{"formula": "Ga₂Se₅", "sg": "C2/m", "case": "sheet, 2 layers thick", "xc": "MGGAC", "E_vac − E_CBM [eV]": 3.85}
{"formula": "Ti5In", "sg": "P-62m", "case": "neutral Ti vacancy (next to 2 In and 10 Ti), 36-atom cell", "xc": "LDA", "density of states within about 0.4 eV of the Fermi energy [states/eV per atom]": 1.229}
{"formula": "rock-salt ScN", "sg": "Fm3̄m", "experimental value": "band gap = 1.2 eV (rock salt, ARPES)", "xc": "GGA-PBEsol", "computed band gap [eV]": 0.00}
{"formula": "HfSrO₃", "sg": "P4/mbm", "xc": "GGA-PBEsol", "strong optical absorption onset E_onset at 10 μm⁻¹ [eV]": 4.565, "spectral reflectance at 589 nm [%]": 13.98, "real part of the complex refractive index at 589 nm": 2.195, "imaginary refractive index (589 nm)": 0.000, "real part of the complex refractive index at 193 nm": 2.674, "imaginary refractive index (193 nm)": 1.016}
{"formula": "TiZr₂Se₆", "sg": "P3̄m1", "case": "neutral Hᵢ center, 36-atom cell, μi = μi(pure element)", "xc": "r²SCAN+D3(BJ)-ATM", "formation energy [eV]": 2.56}
{"formula": "TaW2S4Se2", "sg": "Cm", "case": "neutral Se vacancy (next to 1 Ta and 2 W), 27-atom cell, from the pure elements", "xc": "rVV10", "formation energy [eV]": 2.68}
{"formula": "corundum-type V₂O₃", "sg": "R3̄c", "case": "Pt_V center, 1/16 substitution", "xc": "GGA-PBEsol", "remark": "doubtful", "substitution energy E_sub [eV]": 6.08}
{"formula": "RbFr₁₁H₄Cl₈", "sg": "P3m1", "xc": "HSE", "lattice parameter a [Å]": 9.823, "unit-cell parameter c [Å]": 12.12}
{"formula": "Pd₄Nb₅As₄", "sg": "I4/m", "case": "(110) surface plane, 14.8 Å thick film", "xc": "MACE-MPA-0 (machine-learned potential)", "E_surf [J m⁻²]": 1.31}
{"formula": "W2V2S5Te3", "sg": "P3m1", "case": "neutral W vacancy (next to 6 Te), 36-atom cell, from the pure elements", "xc": "SevenNet-l3i5 (machine-learned potential)", "remark": "doubtful: it includes the strain energy of another functional's geometry", "formation energy [eV]": 1.02}
{"formula": "AgNa₂Cl₃", "sg": "Immm", "case": "(010) surface plane, 11.1 Å thick film", "xc": "HSE", "mean nearest-neighbor separation [Å]": 2.768, "slab thickness d between the centres of the outermost atoms [Å]": 8.608, "minimum interatomic distance [Å]": 2.748}
{"formula": "PdAuSn4", "sg": "P4/mmm", "xc": "GGA-PBEsol", "bulk modulus K [GPa]": 86}
{"formula": "Mg3PtAu2", "sg": "P4/mmm", "case": "(110) surface, 11.2 Å film", "xc": "r²SCAN", "computed band gap [eV]": 0.00}
{"formula": "Bi₄Sc₂Ba₃", "sg": "C2/m", "case": "(010) surface plane, 9.9 Å thick film", "xc": "HSE", "E_vac − E_VBM [eV]": 3.78}
{"formula": "In5P2AsSb2", "sg": "Cm", "case": "neutral H interstitial, 30-atom cell, from the pure elements", "xc": "PET-OMAD-S (machine-learned potential)", "formation energy [eV]": 0.61}
{"formula": "Zn₂AgLa", "sg": "Fm3̄m", "case": "(110) surface plane, 12.1 Å thick film", "xc": "r²SCAN", "workfunction [eV]": 3.12}